Crystal & Symmetry & System & experimental value & Functional & Remark & Result \\
\hline
Ti$_{2}$GeO$_{6}$ & C222, orthorhombic & - & - & GW (G0W0@PBE) & - & calculated band gap 6.1 eV \\
CoNiF$_{4}$ & I4/mcm, tetragonal & - & - & r2SCAN meta-GGA & - & calculated gap between filled and empty bands at the mesh's k-points, which can be wider than the band gap (0 if under 0.1 eV) 1.72 eV \\
TaNb$_{2}$N$_{3}$ & Amm2, orthorhombic & - & - & PET-MAD-S 1.6 (machine-learned potential) & - & volume 11 Å³/atom \\
TiFeSn3 & Cmce & - & - & DFT (PBE) & - & volume 20 Å³/atom \\
K$_{2}$SnO$_{2}$ & Immm, orthorhombic & - & - & DFT (PBEsol) & - & formation energy -1.1 eV/atom \\
WMoSe$_{3}$Te & - & sheet, +1.5% in-plane uniaxial strain perpendicular to the shortest lattice vector, other dimensions fixed & - & DFT (PBE) & - & calculated band gap 1.2 eV \\
Zr4BNS2 & P-3m1 & - & - & DFT (PBEsol) & doubtful: the result may have an error that comes from the set-up or the analysis & mean distance from the Zr site to its first shell of neighbours 2.438 Å \\
Ti$_{3}$Fe$_{5}$B$_{2}$ & P4/mbm, tetragonal & - & - & DFT (PBE) & - & volume 11 Å³/atom \\
Li$_{2}$AgAl & F-43m, cubic & - & volume = 16.00 Å³/atom (diffraction) & PET-OMAD-S (machine-learned potential) & - & volume 15 Å³/atom \\
NiAg$_{11}$Sn$_{3}$Sb & Pm, monoclinic & (100) biaxial strain, ε = -2% & - & DFT-LDA & - & density of states within about 0.4 eV of the Fermi level 0.325 states/eV per atom \\
CdI2-type PtSe$_{2}$ & - & -2% axial strain in the [1-100] direction & - & PBE+D3(BJ) & without LO-TO splitting & highest zone-center phonon frequency 219 cm-1 \\
layered hexagonal AlN & P6$_{3}$/mmc, hexagonal & -1.2% axial strain in the [0001] direction & unstrained AlN (wurtzite, P63mc): static permittivity = 8.5 (approximate) & DFT (PBE) & doubtful & static dielectric constant 18 \\
B4 MgO & - & +4.5% [11-20]/[1-100] shear strain & unstrained MgO (Fm-3m): band gap = 7.8 eV & GW (G0W0@PBEsol) & - & calculated smallest direct gap 5.705 eV \\
YF$_{3}$ & Fm-3m, cubic & - & YF3 (Pnma): volume = 11.96 Å³/atom (diffraction) & PET-MAD-S 1.6 (machine-learned potential) & - & volume 11 Å³/atom \\
B$_{5}$N$_{2}$P$_{3}$ & Imm2, orthorhombic & (010) biaxial strain, ε = +2% & - & DFT (PBEsol) & - & volume 9 Å³/atom \\
LiV$_{2}$O$_{4}$ & P2$_{1}$/m, monoclinic & -4.5% axial strain in the [001] direction & unstrained LiV2O4 (Fd-3m): volume = 10.00 Å³/atom (295 K, diffraction) & DFT (PBE) & - & volume 11 Å³/atom \\
SrCeO$_{3}$ & P3m1, trigonal & (0001) biaxial strain, ε = -4.5% & - & r2SCAN meta-GGA & - & energy relative to the unstrained cell 53.32 meV/atom; mean in-plane stress, positive in tension -13.13 GPa \\
Li$_{2}$MgSi$_{2}$O$_{6}$ & R-3, rhombohedral & pressure: 12 GPa & - & DFT (PBE) & - & hole mass (harmonic mean over directions) 2.027 m_e \\
CoCuTe$_{4}$ & P2$_{1}$/c, monoclinic & (001) biaxial strain, ε = +1.5% & - & DFT-LDA & - & volume 22 Å³/atom \\
In$_{2}$AlPSb$_{2}$ & C2/m, monoclinic & - & - & PET-MAD-S 1.6 (machine-learned potential) & - & formation energy 0.0 eV/atom \\
FeReS4 & P2/m & - & - & RPBE & doubtful: it includes the strain energy of another functional's geometry & formation energy -0.2 eV/atom \\
YTaO$_{4}$ & P2$_{1}$, monoclinic & - & YTaO4 (phase not stated): density = 7.5 g/cm³ (Nb-activated phosphor) & DFT (PBEsol) & - & lattice constant a 5.134 Å; lattice constant b 5.180 Å; lattice constant c 5.338 Å; density 7.880 g/cm³; mean distance to the nearest neighbour 2.036 Å; β of the conventional cell 97.61 ° \\
PtNi$_{3}$Al$_{4}$ & R3, rhombohedral & -0.5% axial strain in the [0001] direction & - & DFT (PBEsol) & - & volume 13 Å³/atom \\
VNbS4 & Cmmm & +3% biaxial strain in the (001) plane, other dimensions held & - & DFT (PBE) & - & density of states within about 0.2 eV of the Fermi level 0.647 states/eV per atom; spin polarisation near the Fermi level 43.05 %; largest spin moment on one atom 1.204 μB; energy relative to the unstrained cell 20.39 meV/atom; mean in-plane stress, positive in tension 5.412 GPa \\
SiCO$_{4}$ & P2$_{1}$, monoclinic & - & - & r2SCAN meta-GGA & - & density 2.718 g/cm³; mean distance to the nearest neighbour 1.413 Å; lattice constant a 4.357 Å; lattice constant b 7.450 Å; lattice constant c 4.481 Å; β of the conventional cell 119.0 ° \\
alpha-MoSi$_{2}$ & I4/mmm, tetragonal & - & bulk modulus = 193.5 GPa (tetragonal, about 96% dense, 6.041 g/cc) & PET-MAD-S 1.6 (machine-learned potential) & - & bulk modulus 187 GPa \\
MgCd2Zn3O6 & Cm & at 15 GPa & - & PET-OMat-S+D3(BJ) (machine-learned potential) & - & volume 12 Å³/atom \\
rock-salt SrO & Fm-3m, cubic & - & Poisson's ratio = 0.21, longitudinal speed of sound = 5.817 km/s (rock salt, single crystal, 298 K, Hill average from single-crystal constants, ultrasonic pulse), transverse speed of sound = 3.423 km/s (rock salt, single crystal, 298 K, Hill average from single-crystal constants, ultrasonic pulse), Debye temperature = 437.8 K (rock salt, 298 K, from elastic constants, Hill average of single-crystal elastic constants, ultrasonic pulse) & PBE+D3 & - & Poisson's ratio (Hill average) 0.234; longitudinal speed of sound in a polycrystal 5.758 km/s; transverse speed of sound in a polycrystal 3.395 km/s; elastic Debye temperature 433.9 K \\
Ca2TiReO6 & Fm-3m & - & - & r2SCAN meta-GGA & doubtful: it includes the strain energy of another functional's geometry & formation energy -2.8 eV/atom \\
Pb$_{5}$CdTe$_{6}$ & C2/m, monoclinic & -1% axial strain in the [100] direction & - & GFN1-xTB (tight binding) & - & energy relative to the unstrained cell 0.397 meV/atom; uniaxial stress, positive in tension -0.451 GPa \\
wurtzite InP & - & - & InP (F-43m): bulk modulus = 71 GPa (from measured elastic constants) & PBEsol+D3(BJ) & - & bulk modulus 69 GPa \\
AlSb & F-43m, cubic & - & Poisson's ratio = 0.33 (zincblende), Knoop hardness = 4 GPa, longitudinal speed of sound = 4.91 km/s, transverse speed of sound = 2.84 km/s, Debye temperature = 292 K (zincblende, 300 K) & DFT (PBEsol) & - & Poisson's ratio (Hill average) 0.273; Vickers hardness (empirical estimate) 4.391 GPa; longitudinal speed of sound in a polycrystal 4.683 km/s; transverse speed of sound in a polycrystal 2.618 km/s; elastic Debye temperature 282.1 K \\